| formula | symmetry | system | theory | remark | result | experimental value |
|---|---|---|---|---|---|---|
| Sr6In2O | Fm-3m | - | r2SCAN+rVV10 | the magnetic order is undecided | net magnetic moment μ 0.1 μB/atom | - |
| MgZnSnO₄ (magnesium zinc tin oxide) | P4₁22, tetragonal | (210) face | r²SCAN | - | surface formation energy 1.7 J m⁻² | - |
| Ba₇ZnW₈O₃₂ (barium zinc tungsten oxide) | P1, triclinic | - | r²SCAN | - | atomic volume 17 Å3/atom | - |
| SmScO3 | Pnma | - | HSE | 4f levels left out | calculated direct band gap 6.23 eV; calculated electronic band gap Eg with SOC included 6.22 eV | SmScO3 (Pnma): band gap 5.55 eV (film, ellipsometry) |
| SrMgP₂O₇(100) | P2₁/c, monoclinic | - | r²SCAN | - | E_vac − E_VBM 5.6 eV | - |
| intermetallic Nb₅In₂ | I4/mmm, tetragonal | - | r2SCAN+rVV10 | - | net magnetic moment μ 0.0 μB/atom | - |
| Hf₃HgN (hafnium mercury nitride) | Cmcm, orthorhombic | - | r²SCAN | - | E_f -0.9 eV atom⁻¹ | - |
| Rb2ZrTe3 | P21/c | - | r2SCAN+rVV10 | - | K0 16 GPa | - |
| Bi2InS4Cl | C2/m | - | r2SCAN+rVV10 | - | G-modulus 28 GPa; Young's modulus E 71 GPa | - |
| intermetallic YSc₃Ni₄ | R-3m, rhombohedral | - | r²SCAN | - | G-modulus 35 GPa; Young's modulus E 93 GPa | - |
| intermetallic Cu₆Al₅ | Cmmm, orthorhombic | - | r²SCAN | - | average energy of a set of vacancies -0.39 eV | - |
| CuSbF₆ | Fm-3m, cubic | - | r²SCAN | - | E_f -2.2 eV atom⁻¹ | - |
| Zr₃NiN (zirconium nickel nitride) | Cmcm, orthorhombic | (011) face, no spin | r²SCAN | - | vacuum work function 3.5 eV | - |
| double perovskite Ca₃WO₆(11-1) | - | - | r²SCAN | - | surface formation energy 1.2 J m⁻² | - |
| CuMg₂AlSe₄ (copper magnesium aluminum selenide) | Pmn2₁, orthorhombic | (100) face | r2SCAN+rVV10 | - | surface formation energy 0.6 J m⁻² | - |
| intermetallic MoMn₃Ni₁₂ | P4/mmm, tetragonal | - | r²SCAN | - | K0 201 GPa | - |